DFT results

Q: What does DFT (PBEsol) give for InAlN2 in No. 156 (-0.5% axial strain in the [0001] direction)?
A: The volume is 12.9 Å³ per atom.

Task: estimate the DFT (PBE) result for PtHgPb in Imma (remark: doubtful: it relaxed to a cell whose proportions differ from the given one's by over 8%).
Answer: volume 22.5 Å³ per atom

Task: estimate the DFT (PBEsol) result for LaSbAl2O6 in No. 155.
Answer: volume 10.6 Å³ per atom

Task: estimate the PET-MAD-S 1.6 (machine-learned potential) result for In3AlN4 in No. 156.
Answer: volume 14.2 Å³ per atom

Task: estimate the revPBE result for WVC2 in No. 25 (ε_biax = -1.5% in the (100) plane).
Answer: volume 9.8 Å³ per atom

Q: What does SevenNet-l3i5 (machine-learned potential) give for Pd4GeHf in No. 187?
A: The volume is 16.2 Å³ per atom.

Task: estimate the PBE+U result for PtB2CrO6 in No. 148.
Answer: volume 9.6 Å³ per atom

Task: estimate the SevenNet-l3i5 (machine-learned potential) result for InGa2Al3P6 in Cm (-0.8% uniaxial strain along [001]).
Answer: volume 21.6 Å³ per atom

Task: estimate the DFT (r2SCAN) result for Li2BiSbS4 in No. 51 (P = 0.5 GPa).
Answer: volume 20.6 Å³ per atom

Q: What does MACE-MPA-0 (machine-learned potential) give for CaMgOS in No. 160?
A: The volume is 15.9 Å³ per atom.

Q: What does AM05 give for CaCu5-type LaCo5 in No. 191?
A: The volume is 13.7 Å³ per atom.
When it is measured, the volume is 14.96 Å³/atom (diffraction).

Q: What does DFT-LDA give for L12 ScAl3 in No. 221?
A: The volume is 16.4 Å³ per atom.